crystal & space group & system & theory & remark & calculated band-gap energy [eV] & experimental value \\
\hline
Bi₄Mg₅Ca & P3̄m1 & - & PBEsol & doubtful: the gap is so narrow that the bands may be crossed or inverted & 0.09 & - \\
TlAgS & Pnma & - & B1WC & - & 1.16 & - \\
Hf2ZrNi4Sb4 & I-42m & - & B3PW91 & - & 1.33 & - \\
RuGe₂ & C2/m & -1% uniaxial strain along [100] & PBEsol & - & 0.00 & - \\
ZnLiCsTe₂ & P3m1 & - & r2SCAN & - & 1.22 & - \\
FeLiF₆ & R3̄ & +1.8% shear strain between [0001] and [11-20] & HSE06 & - & 4.01 & - \\
Pd3Nb2O8 & P-1 & - & vdW-DF-cx & - & 0.26 & - \\
alpha-yttrium dicarbide & - & -1% biaxial strain in the (001) plane & rev-vdW-DF2 & - & 0.00 & unstrained YC2 (I4/mmm): band gap 0 eV (a metal, no gap) \\